NiAgCu2 (space group R3m, rhombohedral), uniaxial [0001] strain of +2% by EAM (force field) => volume 13.4 Å³/atom
AgAlSb4O12 (space group P2/m, monoclinic) by PBE => volume 12.4 Å³/atom
rhombohedral LaGaO3 (space group R-3c, rhombohedral), (0001) plane strained biaxially by +0.75% by PET-OMAD-S (machine-learned potential) => volume 12.1 Å³/atom; vs measured: unstrained LaGaO3 (R-3c): volume 11.91 Å³/atom (diffraction)
Ti2NbCN2 (space group Amm2, orthorhombic), (100) plane strained biaxially by -0.5% by r2SCAN => volume 10.1 Å³/atom
BaSnF6 (space group R-3, rhombohedral) by SevenNet-l3i5 (machine-learned potential) => volume 21.7 Å³/atom
gamma-Ni by PBE => volume 10.9 Å³/atom; vs measured: volume 10.94 Å³/atom (diffraction)
hexagonal ZnTe (space group P63mc, hexagonal) by PET-OMat-S (machine-learned potential) => volume 29.6 Å³/atom; vs measured: volume 27.59 Å³/atom (diffraction)
SrSnO3 (space group Imma, orthorhombic), (001) plane strained biaxially by -3% by rigid-ion Morse (force field) => volume 12.8 Å³/atom; vs measured: unstrained SrSnO3 (Pnma): volume 13.13 Å³/atom (diffraction)
MgAl (space group R-3m, rhombohedral), uniaxial [1-100] strain of -1% by PET-OMat-S (machine-learned potential) => volume 19.3 Å³/atom
HfW (space group Cmmm, orthorhombic) by PET-OMat-S (machine-learned potential) => volume 18.4 Å³/atom
MgZnO2 (space group Cm, monoclinic), Cm-ordered, unlike-pair fraction 56% by MACE-MPA-0 (machine-learned potential) => volume 12.3 Å³/atom
Fe14CoNi (space group Cmmm, orthorhombic), (001) plane strained biaxially by +2% by PBEsol => volume 11.2 Å³/atom
body-centered cubic Mo by r2SCAN+rVV10 => volume 15.6 Å³/atom; vs measured: volume 15.58 Å³/atom (diffraction)
SnWO5 (space group I4mm) by PBEsol => volume 18.7 Å³/atom
GeSi3O8 (space group P2/m, monoclinic) by PET-OMat-S (machine-learned potential) => volume 8.5 Å³/atom
K2AgF4 (space group Cmmm, orthorhombic) by PBEsol (remark: doubtful: it relaxed to a cell whose proportions differ from the given one's by over 8%) => volume 17.9 Å³/atom; vs measured: K2AgF4 (Cmce): volume 17.95 Å³/atom (200 K, diffraction)